Computed values

the RPA on the volume (on PBEsol's orbitals) predicts that Na₈Sn₄O₁₁ (P1) has a volume by the RPA of 12.72 Å³ per atom.
r2SCAN predicts that ordered TiGe₀.₅Si₀.₅ (Amm2) has a density of 5.32 g/cm³, a cohesive energy of 5.17 eV/atom and a states at Fermi level of 0.306 per eV per atom.
In experiments on V2WO7 (monoclinic, C2), the density is 5.41 g/cm³ (directly measured, not X-ray). r2SCAN+U+rVV10 predicts that V2WO7 (P21/c) has a density of 6.25 g/cm³ and an energy above competing phases of 40 meV/atom.
r2SCAN gives ScHf2N (P3m1) a volume of 16.9 Å³ per atom.
r2SCAN gives Ba₂Sr₃Si₇ (P-62m) a shear modulus of 33 GPa and a Young's modulus of 81 GPa.
When MnSi (P213) is measured, the volume is 11.82 Å³/atom (diffraction). r2SCAN predicts that B20 MnSi (P2₁3) has a volume of 11.8 Å³ per atom.
r2SCAN+rVV10 predicts that CaLaYPo₄ (Cm) has a density of 6.83 g/cm³, an energy above competing phases of 38 meV/atom and a cohesive energy of 4.41 eV/atom.
r2SCAN gives LiNiPd₂ (P4/mmm) a computed band gap of 0.00 eV.
r2SCAN predicts that the (211) facet of Heusler Co₂TiSi has a surface energy of 2.79 J/m².
r2SCAN+U+rVV10 gives TiCO3 (P1) a formation energy of -2.37 eV per atom.
r2SCAN predicts that K4LiSn2N3 (P1) has a volume of 28.9 Å³ per atom.
r2SCAN gives Cu₂FeAlS₄ (I-42m) a formation energy of -0.73 eV per atom.